[GGA-PBEsol] TaP (P63/mmc), on the lattice of VP: e-ph resistivity at 300 K (I ∥ ab) = 16.89 μΩ-cm, phonon-induced electrical resistivity in the c direction at 300 K = 13.40 μΩ-cm, electronic MFP λe (T = 300 K) = 12.37 nm; vs measured: unstrained TaP (I41md): resistivity = 77.98 μΩ cm (single crystal, in the basal plane, 300 K, dc transport in a PPMS)
[GGA-PBEsol] chalcopyrite CuGaTe2: bulk modulus = 56 GPa; vs measured: bulk modulus = 44 GPa (chalcopyrite)
[GGA-PBEsol] ordered PtTe0.5S0.5 (Fmmm) (remark: doubtful): electronic DOS in a window of about ±0.4 eV centered on the Fermi energy = 0.223 states/eV per atom
[HSE03] LaScO3 (lanthanum scandium oxide) (P-6m2): theoretical band-gap energy = 2.64 eV; vs measured: LaScO3 (Pnma): band gap = 6.0 eV (onset of optical conductivity)
[GGA-PBEsol] body-centered cubic V, under 4 GPa pressure: electronic DOS in a window of about ±0.2 eV centered on the Fermi energy = 1.671 states/eV per atom, mean Fermi velocity ⟨vF⟩ = 4.193 10⁵ m/s, polarization-averaged intraband plasma energy = 8.612 eV, directionally averaged resistivity–mean free path product = 3.302 10⁻¹⁶ Ω m²; vs measured: V (Im-3m) at ambient pressure: plasma energy = 4.9 eV (295 K, Drude fit)
[GGA-PBEsol] D022 NbPd3 (I4/mmm): electronic DOS in a window of about ±0.2 eV centered on the Fermi energy = 0.465 states/eV per atom, mean Fermi velocity ⟨vF⟩ = 4.591 10⁵ m/s, polarization-averaged intraband plasma energy = 4.476 eV, in-plane Drude plasma frequency = 4.823 eV, Drude plasma energy ħω_p along the c axis = 3.686 eV, directionally averaged resistivity–mean free path product = 13.13 10⁻¹⁶ Ω m²
[GGA-PBEsol] LiF (lithium fluoride): cell length a = 4.006 Å, volumetric mass density = 2.679 g/cm3, average nearest-neighbor distance = 2.003 Å, d_min(Li–first shell) = 2.003 Å, maximum first-shell bond length around lithium = 2.003 Å; vs measured: a = 4.017 Å (cubic, 298 K), density = 2.6 g/cm³ (rock-salt)
[GGA-PBEsol] RhCuAg2 intermetallic (P4/mmm): net spin moment = 0.10 μB/atom
[RPBE] hexagonal SeZn: hole effective mass (harmonic mean over directions) = 0.279 m_0; vs measured: SeZn (zincblende, F-43m): hole mass = 0.6 m_e
[r²SCAN] TaRuRhCu intermetallic (P4mm), with the lattice vectors of TaRuRhAl: product of resistivity and electron mean free path in the ab plane = 12.52 10⁻¹⁶ Ω m², ρλ figure of merit for c-axis transport = 26.25 10⁻¹⁶ Ω m²
[LDA (VWN)] ScAl2N3 (P3m1): average electron effective mass = 1.11 m_0
[GGA-PBEsol] delafossite CuGaO2 (R-3m), +2% equibiaxial strain in (0001): lowest optical phonon frequency at Γ (imaginary shown as negative) = 130.7 cm^-1
[PBEsol+D3(BJ)] rutile GeO2: theoretical band-gap energy = 1.08 eV; vs measured: band gap = 4.68 eV (rutile)
[GGA-PBEsol] Ga2AlN3 (I-4m2) (remark: without LO-TO splitting): highest-frequency Γ mode without LO–TO splitting = 735 cm^-1
[GGA-PBE] AlB2-type B2Y (P6/mmm): electronic DOS in a window of about ±0.2 eV centered on the Fermi energy = 0.327 states/eV per atom, mean Fermi velocity ⟨vF⟩ = 6.012 10⁵ m/s, polarization-averaged intraband plasma energy = 5.195 eV, in-plane Drude plasma frequency = 5.395 eV, Drude plasma energy ħω_p along the c axis = 4.772 eV, directionally averaged resistivity–mean free path product = 11.52 10⁻¹⁶ Ω m²
[WC] PtCuAl2 intermetallic (P3m1) (remark: doubtful): mean Fermi velocity ⟨vF⟩ = 6.898 10⁵ m/s
[optB88-vdW] γ-AlTi (P4/mmm), +3% equibiaxial strain in (001): mean atomic volume = 16.5 Å³ per atom
[LDA] TiNbMoAl (F-43m): mean Fermi velocity ⟨vF⟩ = 2.216 10⁵ m/s
[GGA-PBEsol] La2STe2 (P-3m1): ΔHf = -1.56 eV per atom
[r²SCAN] rock-salt NZr (Fm-3m), under 10 GPa pressure: ρ(300 K) = 12.4 μΩ-cm; vs measured: NZr (fcc, Fm-3m) at ambient pressure: resistivity = 21 μΩ cm
[GGA-PBEsol] Rb (Im-3m), at 3 GPa: electronic DOS in a window of about ±0.2 eV centered on the Fermi energy = 0.920 states/eV per atom, mean Fermi velocity ⟨vF⟩ = 5.986 10⁵ m/s, polarization-averaged intraband plasma energy = 4.142 eV, directionally averaged resistivity–mean free path product = 17.98 10⁻¹⁶ Ω m²; vs measured: Rb (Im-3m) at ambient pressure: plasma energy = 3.65 eV (from optical plasma edge, core polarisation neglected)
[GGA-PBEsol] ZnIn2 intermetallic (Fm-3m): ΔHf = 0.04 eV per atom
[WC] CaPbTe2 (calcium lead telluride) (P4/mmm) (remark: doubtful: it includes the strain energy of another functional's geometry): alloy formation enthalpy from the Fm-3m parent compounds CaTe and PbTe = 16.65 meV atom⁻¹
[PET-OMat-S (machine-learned potential)] ordered Si0.5Ge0.5O2 (Cmmm): mean atomic volume = 8.9 Å³ per atom
[rev-vdW-DF2] CuAu-ordered Ga0.5Al0.5As, +2.4% equibiaxial strain in (110): strain energy Es = 8.244 meV atom⁻¹, average in-plane normal stress (+ tensile, − compressive) = 2.342 GPa
[PBE+SOC] Ag, +3% [001]/[110] shear strain (remark: doubtful): strain energy Es = 1.146 meV atom⁻¹
[r²SCAN] ordered Sc0.25Ga0.25Al0.5N (I-4): average electron effective mass = 0.81 m_0
[GGA-PBEsol] AlB2-type VB2 (P6/mmm): ΔHf = -0.80 eV per atom; vs measured: formation enthalpy = -203.76 kJ/mol (298 K)
[GGA-PBEsol] GaAl2N3 (P3m1): bulk modulus = 198 GPa
[GGA-PBEsol] InP (indium phosphide): volumetric mass density = 4.760 g/cm3, average nearest-neighbor distance = 2.547 Å, cell length a = 5.882 Å, avg. NN distance at the In site (4 neighbors) = 2.547 Å; vs measured: density = 4.81 g/cm³, a = 5.87 Å (cubic, single crystal)
[PET-OMat-S+D3(BJ) (machine-learned potential)] Al2GaNP2 (P3m1) (remark: without LO-TO splitting): highest-frequency Γ mode without LO–TO splitting = 574 cm^-1
[PET-OMAD-S (machine-learned potential)] rock-salt CHf (Fm-3m), under 4 GPa pressure (remark: without LO-TO splitting): highest-frequency Γ mode without LO–TO splitting = 422 cm^-1